Calculated properties

DFT-PBE run on NbAs in I41md, (100) facet, 6.9 Å thick layer finished: electron work function = 4.65 eV
PET-MAD-S 1.6 (machine-learned potential) run on TiNbGe4 in F222, (110) facet, 6.6 Å thick layer finished: surface energy σ = 1.50 J m-2
MEAM (force field) run on MnFeCo in I4mm finished: Voigt–Reuss–Hill shear modulus = 56.48 GPa, E_VRH = 153.3 GPa, elastic tensor component C11 = 200.0 GPa, elastic tensor component C12 = 175.6 GPa, elastic tensor component C13 = 157.8 GPa, elastic tensor component C33 = 229.0 GPa
DFT (LDA) run on Hg2SeTe in P3m1, (11-20) facet, 8.9 Å thick layer finished: electron affinity = 4.64 eV
MACE-MPA-0 (machine-learned potential) run on cubic antiperovskite Ca3SnO finished: cell volume per atom = 23.1 Å³/atom [observed: volume 22.59 Å³/atom (diffraction)]
DFT-PBEsol run on ZrTi2N3 in Immm, (010) surface, 4.4 Å film finished: surface energy σ = 1.52 J m-2
HSE06@PBE run on anatase-type ZrO2, (001) facet, 8.1 Å thick layer finished: electron affinity = 1.94 eV [observed: ZrO2 (phase not stated): electron affinity 2.5 eV]
DFT-PBEsol run on Ni3Al4 in C2/m, (001) surface, 6.2 Å film finished: electron work function = 4.72 eV